DFT results

Compound & Space group & Case & experiment & Theory & Remark & Result \\
\hline
FeTaSe4 & - & sheet, ε = +3.6% along the shortest lattice translation, zero transverse strain & - & GGA-PBE & - & N(E) within ~0.2 eV of EF 0.300 states/eV per atom; E(ε) − E(0) 11.29 meV per atom; uniaxial stress (tension positive) 3.018 N/m \\
In4As3Sb & Amm2 & - & - & PBE+D3 & doubtful: it includes the strain energy of another functional's geometry & configurational energy (I-42m ordering taken as zero) 7.797 meV per atom \\
Li3AsO4 & Pmn21 & - & formation enthalpy -1702 kJ/mol (298 K, Barin's thermochemical tables) & TPSS & doubtful: it includes the strain energy of another functional's geometry & formation energy per atom -1.93 eV per atom \\
ScAlB4 & Pmmm & - & - & GGA-PBE & - & average volume per atom 9.2 Å3/atom \\
cubic antiperovskite Ca3NAs & - & - & - & GLLB-SC & - & electron band mass 0.33 m_0 \\
Si2GeSn & P-4m2 & biaxial ε∥ = +2%, (001) plane & - & MS2 & - & E(ε) − E(0) 7.528 meV per atom; average in-plane stress (σxx + σyy)/2 (tensile > 0) 2.507 GPa \\
MgCdZn2O4 & P3m1 & - & - & SevenNet-l3i5 (machine-learned potential) & - & average volume per atom 13.4 Å3/atom \\
Cd2SeTe & P3m1 & biaxial ε∥ = +1.6%, (0001) plane & - & bond-order (force field) & - & lowest q = 0 optical phonon frequency ν_opt (minus sign if imaginary) 56.53 1/cm \\